Computed values

| compound | space group | lab value | theory | result |
|---|---|---|---|---|
| Rb<sub>3</sub>Bi<sub>3</sub>SnS<sub>8</sub> | R-3m | - | r2SCAN+rVV10 shifted to the HSE06 gap | calculated onset above band gap 0.65 eV; onset of direct absorption at 10 per μm 3.26 eV; direct absorption at 589 nm 0.00 per μm; efficiency of an ideal solar cell 0.5 μm thick by direct absorption 7.6 % |
| Ba<sub>5</sub>Sb<sub>2</sub>OSe | P4/mmm | - | r2SCAN with spin–orbit coupling | r2SCAN gap with the coupling 0.72 eV |
| Tl<sub>2</sub>Ca<sub>3</sub>Br<sub>8</sub> | C2/m | - | r2SCAN shifted to the HSE06 gap with spin–orbit coupling | onset of direct absorption at 1 per μm 4.53 eV; calculated onset above band gap 0.02 eV; onset of direct absorption at 10 per μm 4.71 eV; direct absorption at 589 nm 0.00 per μm; efficiency of an ideal solar cell 0.5 μm thick by direct absorption 0.0 % |
| Ni<sub>2</sub>Ir | P-3m1 | - | DFT (r2SCAN) | unscreened plasma energy of free electrons 6.78 eV; least unscreened plasma energy over polarisations 6.04 eV; lowest plasmon 20.37 eV; plasmonic quality −ε1/ε2 at 633 nm 0.54; sunlight absorbed by an opaque piece 26 %; daylight through a 10 nm film 15 % |
| SrCa12Mg6 | R-3 | - | DFT (r2SCAN) | formation energy 0.0 eV per atom |
| UBi<sub>2</sub> | P4/nmm | - | r2SCAN+rVV10 | states at the Fermi level per eV per atom of its element (U 6d) 0.20; states at the Fermi level per eV per atom of its element (U 5f) 1.00; states at the Fermi level per eV per atom of its element (Bi 6s) 0.026; states at the Fermi level per eV per atom of its element (Bi 6p) 0.29 |
| Fr2MnSe2 | Ibam | - | r2SCAN+rVV10 | field gradient Vzz (Se) -5.50 ×10²¹ V/m²; field gradient's asymmetry (Se) 0.05 |
| HfTaMoIr | F-43m | - | DFT (r2SCAN) | absorption of a small sphere in water (400 to 700 nm) 7.2 μm²/μm³; absorption of a small sphere in water (700 to 1350 nm) 3.1 μm²/μm³ |
| orthorhombic PrIr₂B₂ | #70 | - | DFT (r2SCAN) | elastic constant (C11) 240 GPa; elastic constant (C12) 157 GPa; elastic constant (C13) 199 GPa; elastic constant (C22) 343 GPa; elastic constant (C23) 133 GPa; elastic constant (C33) 262 GPa |
| C<sub>7</sub>H<sub>4</sub>AgNO<sub>5</sub> | P2<sub>1</sub>/c | - | r2SCAN+rVV10 | hole density of states mass 6.6 m_e; effective density of valence states at 300 K 4.2e+20 per cm³; distance to the next valence band 0.00 eV |
| Cu<sub>11</sub>Ga<sub>9</sub> | C2/m | - | DFT (r2SCAN) | calculated band gap 0.0 eV |
| CsAgZrSe2S | P21/m | - | r2SCAN+rVV10 | quadrupole coupling size (S) 9.96 MHz; highest NQR line (S) 5.49 MHz |
| La<sub>3</sub>AlC<sub>3</sub> | Pmma | - | r2SCAN+rVV10 | plasma frequency 2.62 eV; rms Fermi velocity 3.39 ×10⁵ m/s; resistivity times mean free path 26.9 ×10⁻¹⁶ Ω m²; lowest plasma frequency 1.82 eV; highest plasma frequency 2.98 eV; resistivity times mean free path along best axis 20.8 ×10⁻¹⁶ Ω m² |
| Cu(AsF<sub>6</sub>)F | Imma | - | DFT (r2SCAN) | elastic constant (C44) 12.6 GPa; elastic constant (C55) 14.8 GPa; elastic constant (C66) 9.1 GPa |
| Sc<sub>2</sub>CoRh | Fm-3m | - | DFT (r2SCAN) | formation energy -0.7 eV per atom |
| YMnGe | Pnma | volume 19.69 Å³/atom (diffraction) | DFT (r2SCAN) | volume 20 Å³ per atom |
| WPd<sub>4</sub> | R-3m | - | DFT (r2SCAN) | nearest neighbours (W–Pd) 2.73 Å; nearest neighbours (Pd–Pd) 2.77 Å |
| ZrTi<sub>2</sub>S | Pnma | - | DFT (r2SCAN) | interband ε2 (3 eV) 17; interband ε2 (5 eV) 7.4 |
| Na<sub>2</sub>CePuBr<sub>8</sub> | P2/m | - | r2SCAN+U | sizes of spin moments (with spin-orbit coupling, Ce) 1.00 μB; sizes of spin moments (with spin-orbit coupling, Pu) 4.63 μB; net spin moment (with spin-orbit coupling) 5.84 μB per formula unit |
| Cu<sub>2</sub>NiGeO<sub>4</sub> | Fmm2 | - | r2SCAN+U | electrons per atom (filled shells, Cu 3d) 9.8; band centre from the Fermi level (filled shells, Cu 3d) -1.03 eV; electrons per atom (filled shells, Ni 3d) 8.3; band centre from the Fermi level (filled shells, Ni 3d) -4.68 eV; electrons per atom (filled shells, Ge 4s) 0.6; band centre from the Fermi level (filled shells, Ge 4s) -9.87 eV |
| Ba<sub>5</sub>GeBi<sub>2</sub> | Pnma | - | r2SCAN+rVV10 shifted to the HSE06 gap | calculated onset above band gap 0.09 eV; onset of direct absorption at 10 per μm 1.22 eV; direct absorption at 589 nm 42 per μm; efficiency of an ideal solar cell 0.5 μm thick by direct absorption 23.7 % |
| Ca<sub>6</sub>RhAu<sub>2</sub> | P-62m | - | DFT (r2SCAN) | states at the Fermi level 0.39 per eV per atom |
| PdPt<sub>3</sub>Zn | P2<sub>1</sub>/m | - | DFT (r2SCAN) | resistivity times mean free path along worst axis 19.1 ×10⁻¹⁶ Ω m² |
| Sc<sub>6</sub>ZrAl | Cmmm | - | DFT (r2SCAN) | volume 23 Å³ per atom |